Simulation summary

1. rhombohedral Sn$_{3}$Bi$_{2}$As$_{6}$ in R3m, rhombohedral: vdW-DF2 mean atomic volume 30.3 Å³ per atom
2. trigonal MoSrAsO$_{6}$ in P312, trigonal: DFT (r2SCAN) formation enthalpy -2.14 eV per atom
3. Sn7Si5C2 in R3m: DFT (PBEsol) mean atomic volume 21.5 Å³ per atom
4. orthorhombic AlLuO$_{3}$ in Imma, orthorhombic: LAK (remark: doubtful: it includes the strain energy of another functional's geometry) formation enthalpy -3.58 eV per atom
5. trigonal CdZnSrF$_{6}$ in P312, trigonal, biaxial ε$_{∥}$ = +2%, (0001) plane: MN15 mean atomic volume 15.3 Å³ per atom
6. tetragonal TlMgRbF$_{4}$ in I4mm, tetragonal: DFT (r2SCAN) cell parameter a 4.031 Å, unit-cell edge length c 14.04 Å, theoretical density 5.678 g/cm^3, average nearest-neighbor distance ⟨d$_{NN}$⟩ 2.238 Å
7. monoclinic Cu$_{2}$RbCs$_{3}$P$_{2}$ in Pm, monoclinic: DFT (PBEsol) formation enthalpy -0.29 eV per atom
8. cubic NbSi in P2$_{1}$3, cubic: DFT (PBEsol) intrinsic resistivity at 300 K 44.7 μΩ·cm
9. monoclinic Ru$_{2}$Pd$_{2}$Ca$_{2}$SiGe$_{3}$ in C2, monoclinic: PET-OMat-S (machine-learned potential) formation enthalpy -0.65 eV per atom
10. hexagonal BaRbSb in P6$_{3}$/mmc, hexagonal: optB88-vdW mean atomic volume 39.7 Å³ per atom
11. Al5C3N in P63mc, -1% biaxial strain in the (0001) plane: AK13 mean high-frequency relative permittivity 6.293, isotropically averaged refractive index n(λ → ∞) 2.509
12. orthorhombic ZnSrO$_{2}$ in Pnma, orthorhombic, under 8 GPa pressure: DFT (PBEsol) mean atomic volume 12.3 Å³ per atom; vs expt.: ZnSrO2 (Pnma) at ambient pressure: volume = 13.90 Å³/atom (diffraction)
13. BiAgSeS in P3m1: AM05 mean atomic volume 25.4 Å³ per atom
14. trigonal SnIn$_{2}$STe$_{2}$ in P3m1, trigonal: PET-MAD-S 1.6 (machine-learned potential) (remark: without LO-TO splitting) highest phonon wavenumber at q = 0 (without LO–TO splitting) 148 cm-1
15. tetragonal In$_{2}$Zn$_{5}$S$_{8}$ in I-4m2, tetragonal: DFT (r2SCAN) mean atomic volume 21.6 Å³ per atom
16. monoclinic SnZrTe$_{4}$ in P2/m, monoclinic: HSE06+D3(BJ) computed energy gap 0.00 eV